First-principles data

Formula & Symmetry & Case & expt. & Theory & Remark & Result \\
\hline
ordered Sn$_{0.5}$Ge$_{0.5}$Se & Pmn2$_{1}$, No. 31 & - & - & WC & - & hole conductivity effective mass (directional harmonic mean) 0.218 m₀ \\
WMoS2Se2 & P3m1 & -3.6% biaxial strain in the (0001) plane, other dimensions held & - & PBE+D3(BJ) & doubtful: the gap is so narrow that the bands may be inverted & effective mass of electrons 0.56 m₀ \\
MoSeTe & - & sheet & - & r²SCAN & - & E$_{vac}$ − E$_{VBM}$ 5.20 eV \\
HfZrNbN3 & P3m1 & - & - & PET-OMat-S (machine-learned potential) & - & VRH shear modulus G 121.4 GPa; VRH-averaged elastic modulus E 314.3 GPa; elastic tensor component C$_{11}$ 401.8 GPa; elastic tensor component C$_{12}$ 156.9 GPa; elastic tensor component C$_{13}$ 203.0 GPa; elastic tensor component C$_{33}$ 364.3 GPa \\
ZrSSe & - & 2D form, biaxially strained in plane by +1% & - & GFN1-xTB (tight binding) & - & computed direct gap E$_{g}$,dir 0.795 eV \\
MgAl2O4 spinel & Fd-3m & -1% biaxial strain in the (001) plane & - & PET-OMat-S (machine-learned potential) & - & elastic strain energy 1.636 meV atom⁻¹; mean biaxial stress (tension positive) -2.668 GPa \\
omega-Zr & P6/mmm & - & Poisson's ratio = 0.311 (ultrasonic velocities), longitudinal speed of sound = 4.996 km/s (polycrystal, ultrasonic interferometry at about 7-11 GPa), transverse speed of sound = 2.616 km/s (polycrystal, ultrasonic interferometry at about 7-11 GPa), Debye temperature = 306.1 K (polycrystal, from elastic constants, from ultrasonic speeds at about 7-11 GPa) & CHGNet 0.3.0 (machine-learned potential) & - & elastic tensor component C$_{44}$ 3.70 GPa; Poisson's ratio (Voigt–Reuss–Hill average) 0.450; aggregate compressional wave velocity V$_{P}$ 4.093 km s⁻¹; v$_{t}$ (polycrystal) 1.235 km s⁻¹; Debye temperature Θ$_{D}$ from the average sound velocity 147.0 K \\
NbAl2 & Fm-3m & - & - & PW91 & - & computed bandgap 0.00 eV \\
SnGeO4 & Cmmm & -1.5% biaxial strain in the (010) plane & - & rigid-ion Morse (force field) & - & frequency of the lowest Γ-point optical mode (negative values denote imaginary frequencies) 176.1 cm⁻¹ \\
GeSi$_{2}$O$_{6}$ & C222, No. 21 & uniaxial ε_[001] = +3%, ε$_{⊥}$ = 0 & - & HSE06@PBE & - & computed direct gap E$_{g}$,dir 6.351 eV \\
Li2ThN2 & P-3 & at 9 GPa & - & r²SCAN & without LO-TO splitting & maximum zone-center phonon frequency (no LO-TO splitting) 621 cm⁻¹ \\
PbNiCo$_{2}$O$_{4}$ & P2/m, No. 10 & - & - & r²SCAN & - & D(E) averaged from about 0.2 eV below to about 0.2 eV above E$_{F}$ 0.245 states/eV per atom \\
Zr2CN & P4/mmm & - & - & PET-OMat-S (machine-learned potential) & - & volume per atom 12.6 A^3/atom \\
Cs2HgGeCl6 & Amm2 & +0.75% uniaxial strain along [001] & - & PET-OMAD-S (machine-learned potential) & - & elastic strain energy 0.124 meV atom⁻¹; uniaxial stress (tension positive) 0.174 GPa \\
omeiite (OsAs2) & Pnnm & - & - & r²SCAN & without LO-TO splitting & maximum zone-center phonon frequency (no LO-TO splitting) 324 cm⁻¹ \\
PtSb$_{4}$ & Ccce, No. 68 & - & - & LDA & - & volume per atom 24.2 A^3/atom \\
Tl$_{3}$AsSe$_{2}$S & Cm, No. 8 & - & - & GW (G0W0@PBE) & - & computed direct gap E$_{g}$,dir 1.469 eV \\
ordered GeSe$_{0.5}$Te$_{0.5}$ & R-3m, No. 166 & - & - & HSE06@PBE & - & computed direct gap E$_{g}$,dir 0.437 eV \\
InGa$_{2}$N$_{3}$ & I-4m2, No. 119 & - & - & PET-OMat-S (machine-learned potential) & - & volume per atom 13.1 A^3/atom \\
InBPAs & P-4m2, No. 115 & - & - & r²SCAN+SOC & doubtful: it includes the strain energy of another functional's geometry & ΔH$_{f}$ 0.02 eV atom⁻¹ \\
beta-SiC & - & -1% [001] uniaxial strain & - & MEAM (force field) & - & elastic strain energy 1.025 meV atom⁻¹; uniaxial stress (tension positive) -3.160 GPa \\
Ba$_{2}$ScTaO$_{6}$ & P4/mmm, No. 123 & - & Ba2ScTaO6 (Fm-3m): band gap = 4.66 eV (powder, diffuse reflectance) & GGA-PBE & - & computed bandgap 1.18 eV \\
ordered BaHg$_{0.5}$Zn$_{0.5}$O$_{2}$ & P4/mmm, No. 123 & under biaxial strain of +2% in the (001) plane, other dimensions fixed & - & HSEsol & - & computed direct gap E$_{g}$,dir 2.655 eV \\
TiTaAlC & P-3m1, No. 164 & P-3m1 ordering, 17% unlike pairs & - & RPBE & doubtful: it includes the strain energy of another functional's geometry & ΔH$_{f}$ -0.67 eV atom⁻¹ \\